First-principles data

Calculations on tetragonal BaPd2P2 (P4/mmm) with r2SCAN+rVV10 yield a planar-surface αs of 53 %, a plasmonic FOM (−Re ε/Im ε) at 633 nm of 0.00, a reflectivity at 633 nm of 33 %, a luminous transmittance in daylight (10 nm film) of 49 %, a polarised reflectance contrast ΔR at 633 nm of 8 points and a ratio of the two largest principal plasma energies (smaller/larger) of 1.
Calculations on cubic Ni2ZnSi (Fm-3m) with PBEsol yield an intrinsic resistivity at 300 K of 9.8 μΩ cm.
Calculations on tetragonal Na4TiS4 (I-42m) with HSE06 yield a magnetic moment of 0.00 μB per atom.
With r2SCAN, we obtain for monoclinic Sr2P2Se6 (P21/c) a volume per atom of 27.4 Å3/atom. In experiments on Sr2P2Se6 (P21/c), the volume is 26.68 Å³/atom (diffraction).
Calculations on monoclinic TiSi17N24 (Pm) with HSE06 yield a calculated energy gap of 4.02 eV.
Calculations on hexagonal KNbO2 (P63/mmc) with r2SCAN yield an average electron effective mass of 0.73 m_0.
With a calculation of effective masses (r2SCAN on HSE06's structure, without spin-orbit coupling), we obtain for orthorhombic KLaSnSe3 (Pnma) (remark: or more) an electron effective mass in the heaviest direction of 50 m_0.
With r2SCAN, we obtain for orthorhombic CsLi4BrCl4 (Amm2) a theoretical density of 2.62 g cm⁻³, an energy above the lowest-energy combination of other phases of 13 meV/atom and a cohesive energy per atom of 3.40 eV/atom.